First-principles data

compound; symmetry; system; method; remark; result; experiment
Au₂CuBi; Fm3̄m; -; PET-MAD-S 1.6 (machine-learned potential); -; volume 19.6 Å³/atom; -
ZrTa₃Si₂C₆; P3m1; -; PET-OMAD-S (machine-learned potential); -; formation energy 0.02 eV/atom; -
FeNi₉Zn₂; P4/mmm; -2% biaxial strain in the (001) plane; GAM; -; computed band gap 0.00 eV; -
Zn₃STe₂; P3m1; +1% uniaxial strain along [1-100]; hybrid DFT (HSE06); -; mean transverse strain -0.276 %; -
BaSrTiRuO₆; F4̄3m; -; AM05; -; "density of states within about 0.2 eV of the Fermi level 0.344 states/eV per atom; spin polarisation near the Fermi level -28.64 %; largest spin moment on one atom 1.225 μB"; -
Cr₂MoSe₄Te₂; P3m1; at 4.5 GPa; BEEF-vdW; "not the ground state; doubtful"; volume 20.5 Å³/atom; -
C₁₀H₆Te₂; P1̄; -3.6% biaxial strain in the (001) plane, other dimensions held; rVV10; -; "hole mass (harmonic mean over directions) 1.286 m_e; energy relative to the unstrained cell 3.853 meV/atom; mean in-plane stress, positive in tension -1.647 GPa"; -
ZnSnSe₃; R3̄; -; DFT (PBEsol); -; computed smallest direct gap 0.433 eV; -
Sr₂YScCu₄Zn₄; C2/m; -; hybrid DFT (HSE06); -; volume 21.4 Å³/atom; -
Fe₂MnNi; Fm3̄m; -; rVV10; -; "density of states within about 0.2 eV of the Fermi level 2.010 states/eV per atom; mean Fermi velocity 1.474 10⁵ m/s; spin polarisation near the Fermi level -23.28 %; largest spin moment on one atom 2.401 μB"; -
Mg₇MnO₈; P4/mmm; -0.5% uniaxial strain along [110]; hybrid DFT (HSE06); -; computed band gap 2.31 eV; -
NbVNi12In2; I4/mmm; -; DFT (r2SCAN); -; volume 12.0 Å³/atom; -
CaTi₂O₄; Cmcm; +1% biaxial strain in the (001) plane; DFT (PBEsol); -; volume 10.7 Å³/atom; unstrained CaTi2O4 (Cmcm): volume = 10.87 Å³/atom (diffraction)
Sn₃S₂Te₄; P3m1; +4.5% uniaxial strain along [11-20]; mBEEF; -; density of states within about 0.2 eV of the Fermi level 0.427 states/eV per atom; -
Ti₄SnS₁₀; C2/m; +2.4% biaxial strain in the (001) plane; rev-vdW-DF2; -; volume 20.6 Å³/atom; -
Mg₆Te₅Se; C2/m; +3.6% shear strain between [001] and [010]; hybrid DFT (HSE06); -; "mean distance to the nearest neighbour 2.843 Å; shortest distance from Te to its first shell of neighbours 2.884 Å; longest distance from Te to its first shell of neighbours 3.082 Å"; -